Computed values

orthorhombic PdCu2Si (#69)
functional: HSE06
density of states within about 0.4 eV of the Fermi level: 0.233 states/eV per atom

trigonal BaSbAs (#156), Si at the As position (Si_As), 1 out of 9
functional: MVS
density of states within about 0.4 eV of the Fermi level: 0.319 states/eV per atom

tetragonal IrIn6 (#123), Cu at the Ir position (Cu_Ir), 1 out of 4
functional: HSE12s
density of states within about 0.4 eV of the Fermi level: 0.418 states/eV per atom

Co2FeSi (Fm-3m)
functional: HSE03
density of states within about 0.4 eV of the Fermi level: 0.119 states/eV per atom
spin polarisation near the Fermi level: 99.29 %
largest spin moment on one atom: 3.305 μB
measured: ordered moment = 2.6 μB (L2_1 full Heusler, for Fe, 300 K, XMCD at L2)

orthorhombic MoPd5 (#65)
functional: r2SCAN+D3(BJ)-ATM
density of states within about 0.4 eV of the Fermi level: 0.870 states/eV per atom

In3NSb2 (I-4m2)
functional: r2SCAN+SOC
density of states within about 0.4 eV of the Fermi level: 0.202 states/eV per atom

D022 TaAl3 (I4/mmm), Sc substituting for Ta, 1 in 9
functional: r2SCAN+SOC
density of states within about 0.4 eV of the Fermi level: 0.205 states/eV per atom

HfNb2TiO8 (Pmm2)
functional: rMS-RPBEl
density of states within about 0.4 eV of the Fermi level: 0.263 states/eV per atom

α′-Ag3In (#221), Ni at the Ag position (Ni_Ag), 1 out of 24
functional: rev-vdW-DF2
remark: doubtful
density of states within about 0.4 eV of the Fermi level: 0.350 states/eV per atom

orthorhombic PtNi2Cu3Al6 (#42), Fe at the Cu position (Fe_Cu) (next to 8 Al, 4 Cu and 2 Ni), 1 out of 6
functional: AM05
density of states within about 0.4 eV of the Fermi level: 0.369 states/eV per atom
spin polarisation near the Fermi level: -4.60 %
net spin moment of the cell: 0.389 μB
largest spin moment on one atom: 0.409 μB

cubic Nb3Pd (#223), neutral Nb monovacancy (V_Nb), supercell of 32 atoms
functional: r2SCAN
density of states within about 0.4 eV of the Fermi level: 0.971 states/eV per atom

hexagonal Zr3Nb2MoN6 (#187), W at the Nb position (W_Nb), 1 out of 8
functional: HSE06
density of states within about 0.4 eV of the Fermi level: 0.324 states/eV per atom

anti-ReO3-type Na3N, C at the N position (C_N), 1 out of 8
functional: WC
density of states within about 0.4 eV of the Fermi level: 0.606 states/eV per atom

NiTeO (P4/nmm)
functional: OFR2
density of states within about 0.4 eV of the Fermi level: 0.696 states/eV per atom

monoclinic MnFe4Pt3Ni2 (#12)
functional: r2SCAN+rVV10
density of states within about 0.4 eV of the Fermi level: 0.613 states/eV per atom
spin polarisation near the Fermi level: -55.87 %
largest spin moment on one atom: 3.801 μB

rhombohedral Ti2GaC (#160)
functional: optPBE-vdW
density of states within about 0.4 eV of the Fermi level: 0.438 states/eV per atom

MoIr3O8 (R-3), F substituting for O (next to 3 Ir), 1 in 16
functional: LDA
density of states within about 0.4 eV of the Fermi level: 0.385 states/eV per atom

TiV5Sn2 (P-4m2), Al substituting for Sn, 1 in 8
functional: r2SCAN+SOC
density of states within about 0.4 eV of the Fermi level: 1.270 states/eV per atom

tetragonal ordered RuGe0.25Si0.75 (#123), As at the Ge position (As_Ge), 1 out of 4
functional: HISS
density of states within about 0.4 eV of the Fermi level: 0.115 states/eV per atom

hexagonal Ti4SiN3 (#194), Sn at the Si position (Sn_Si), 25% Sn doping
functional: SOGGA
density of states within about 0.4 eV of the Fermi level: 0.454 states/eV per atom

monoclinic Ti2NbMoSe8 (#8), neutral Se monovacancy (V_Se) (site 6 of 8), supercell of 24 atoms
functional: r2SCAN
remark: doubtful
density of states within about 0.4 eV of the Fermi level: 0.345 states/eV per atom
spin polarisation near the Fermi level: 20.03 %
net spin moment of the cell: 2.158 μB
largest spin moment on one atom: 0.707 μB

tetragonal CaIn6Sn (#123), Cd at the In position (Cd_In) (site 1 of 2), 1 out of 24
functional: PBEsol
remark: doubtful
density of states within about 0.4 eV of the Fermi level: 0.424 states/eV per atom

orthorhombic SrMn2Ge2 (#69)
functional: HSE03
density of states within about 0.4 eV of the Fermi level: 0.310 states/eV per atom
spin polarisation near the Fermi level: 2.94 %
largest spin moment on one atom: 4.214 μB

XA-type Fe2CoSi, Ni at the Co position (Ni_Co), 1 out of 8
functional: HSE06
remark: doubtful: the cells may be in different spin or electronic states, so their differences needn't come from the stated change
density of states within about 0.4 eV of the Fermi level: 0.278 states/eV per atom
spin polarisation near the Fermi level: -11.41 %
net spin moment of the cell: 50.48 μB